YIr2B2C in I4/mmm, no. 139 was studied in r2SCAN-L, where its DOS near E_F (about ±0.2 eV) equals 0.334 states/eV per atom.

Hf3TiIn in Imm2, no. 44 was studied in r2SCAN, where its DOS near E_F (about ±0.2 eV) equals 0.951 states/eV per atom.

La2B3C in Imm2, no. 44 was studied in r2SCAN, where its DOS near E_F (about ±0.2 eV) equals 0.330 states/eV per atom.

Ca2RuRhGe2 in P-4m2, no. 115 was studied in HSE06, where its DOS near E_F (about ±0.2 eV) equals 0.386 states/eV per atom.

LaPd2Ga in P63/mmc, no. 194 (at the lattice parameters of ScPd2Ga) was studied in HSE06, where its DOS near E_F (about ±0.2 eV) equals 0.348 states/eV per atom.

Nb2VMo in Fm-3m, no. 225 was studied in BLYP, where its DOS near E_F (about ±0.2 eV) equals 1.364 states/eV per atom, its average v_F equals 4.589 10⁵ m/s, its polycrystalline shear modulus in the Voigt-Reuss-Hill approximation equals 32.68 GPa, its isotropic Young's modulus in the Voigt–Reuss–Hill (VRH) scheme equals 92.44 GPa, its elastic stiffness coefficient c11 equals 275.1 GPa and its elastic stiffness coefficient c12 equals 131.9 GPa.

WVCSi in Pmm2, no. 25 was studied in MS0, where its DOS near E_F (about ±0.2 eV) equals 0.487 states/eV per atom and its average v_F equals 3.036 10⁵ m/s.

Zr4AuCu in Cmmm, no. 65 was studied in WC, where its DOS near E_F (about ±0.2 eV) equals 0.646 states/eV per atom.

Within optPBE-vdW, AgSn in P21/m is found to have a DOS near E_F (about ±0.2 eV) of 0.396 states/eV per atom and an average v_F of 9.020 10⁵ m/s.

As measured, Cu2MnSnS4 (I-42m) has an ordered moment of 4.28 μB (for Mn, at 2 K, by neutron diffraction, on a single crystal). Within AM05, stannite-type Cu2MnSnS4 (+1.5% isotropic strain within the (110) plane) is found to have a DOS near E_F (about ±0.2 eV) of 0.081 states/eV per atom, a spin polarization near the Fermi level of 33.00 %, a maximum spin magnetic moment on a single atom of 4.157 μ_B, an energy relative to the unstrained structure of 3.282 meV/atom and an average in-plane stress (σ_xx + σ_yy)/2 (tensile > 0) of 1.748 GPa.

Ti2AlSiGe in Imm2 (on the lattice of Hf2AlSiGe) was studied in HSE06, where its DOS near E_F (about ±0.2 eV) equals 0.501 states/eV per atom.

Sc2GeSe in R-3m, no. 166 was studied in HSE12, where its DOS near E_F (about ±0.2 eV) equals 0.098 states/eV per atom.

GeCdSn2SbAs3 in Cm was studied in HSE06, where its DOS near E_F (about ±0.2 eV) equals 0.162 states/eV per atom.

Within WC, PtAl4Ga in P4/mmm is found to have a DOS near E_F (about ±0.2 eV) of 0.260 states/eV per atom.

Within vdW-DF-cx, NbF4 in I4/mmm, no. 139 (-2% uniaxial deformation along [100]) is found to have a DOS near E_F (about ±0.2 eV) of 0.692 states/eV per atom, an energy relative to the unstrained structure of 5.097 meV/atom and a uniaxial stress σ (positive in tension) of -6.201 GPa.

Within r2SCAN+SOC, TiAgB in Cmcm, no. 63 is found to have a DOS near E_F (about ±0.2 eV) of 0.395 states/eV per atom.

Within HISS, NiAuBi3 in P21/m, no. 11 (shear strain of +2.25% between the [010] and [001] directions) is found to have a DOS near E_F (about ±0.2 eV) of 0.348 states/eV per atom, an energy relative to the unstrained structure of 0.367 meV/atom and a shear stress of 0.235 GPa.

Within LDA, HfNb3N4 in Pmmm, no. 47 (at the lattice parameters of HfZr3N4) is found to have a DOS near E_F (about ±0.2 eV) of 0.498 states/eV per atom.

CaZnSn in P63/mmc, no. 194 (at the lattice parameters of BaZnSn) was studied in r2SCAN+SOC, where its DOS near E_F (about ±0.2 eV) equals 0.290 states/eV per atom.

Within LDA (VWN), TiTaNb in P3m1, no. 156 is found to have a DOS near E_F (about ±0.2 eV) of 1.494 states/eV per atom and an average v_F of 2.824 10⁵ m/s.

Within r2SCAN+SOC, La2YHf in Pmmm, no. 47 is found to have a DOS near E_F (about ±0.2 eV) of 1.171 states/eV per atom and an average v_F of 3.149 10⁵ m/s.

Ti2Ge in I4/mmm was studied in r2SCAN, where its DOS near E_F (about ±0.2 eV) equals 0.605 states/eV per atom, its average v_F equals 2.351 10⁵ m/s, its Drude plasma energy ħω_p averaged over directions equals 2.524 eV, its intraband plasma energy for polarisation parallel to the basal plane equals 2.165 eV, its intraband plasma frequency ω_p (E ∥ c) equals 3.121 eV and its bulk resistivity × MFP, directional mean equals 23.37 10⁻¹⁶ Ω m².

Ni2CuGa in I-4m2, no. 119 (at the lattice parameters of Ni2CuAl) was studied in LDA, where its DOS near E_F (about ±0.2 eV) equals 0.508 states/eV per atom, its average v_F equals 5.013 10⁵ m/s and its maximum spin magnetic moment on a single atom equals 0.000 μ_B.

FeB-type HfSi in Pnma, no. 62 (shear strain of +2.25% between the [010] and [100] directions) was studied in r2SCAN, where its DOS near E_F (about ±0.2 eV) equals 0.205 states/eV per atom, its energy relative to the unstrained structure equals 4.083 meV/atom and its shear stress equals 3.437 GPa.

Within MS-PBEl, Ag4CaSb2 in R-3m, no. 166 is found to have a DOS near E_F (about ±0.2 eV) of 0.147 states/eV per atom.

BaIn2Ga2 in I4/mmm was studied in r2SCAN+D3(BJ), where its DOS near E_F (about ±0.2 eV) equals 0.214 states/eV per atom.

NbBrCl in P3m1, no. 156 (at the lattice parameters of VBrCl) was studied in r2SCAN+D3(BJ) (remark: doubtful: a missing or small moment may come from starting with too little spin, or none), where its DOS near E_F (about ±0.2 eV) equals 0.756 states/eV per atom and its average v_F equals 4.153 10⁵ m/s.

Within LDA, ZrPd3Au2 in Cmmm, no. 65 (-1% isotropic strain within the (001) plane) is found to have a DOS near E_F (about ±0.2 eV) of 0.366 states/eV per atom.

Within SOGGA11, Mo2AlC in R-3m, no. 166 is found to have a DOS near E_F (about ±0.2 eV) of 1.112 states/eV per atom and an average v_F of 2.955 10⁵ m/s.

Within optB88-vdW, Hf3TaCN3 in Pmm2, no. 25 (remark: doubtful: the k-mesh, or the interpolation on it, may be too coarse) is found to have a DOS near E_F (about ±0.2 eV) of 0.304 states/eV per atom.

Within r2SCAN+SOC, Ag2RhCu in P4mm is found to have a DOS near E_F (about ±0.2 eV) of 0.725 states/eV per atom, a maximum spin magnetic moment on a single atom of 0.656 μ_B and a largest orbital moment magnitude on any atom of 0.084 μ_B.

Within LDA+SOC, MnFe3 in Pm-3m, no. 221 (remark: doubtful) is found to have a DOS near E_F (about ±0.2 eV) of 1.089 states/eV per atom, a maximum spin magnetic moment on a single atom of 3.006 μ_B and a largest orbital moment magnitude on any atom of 0.062 μ_B.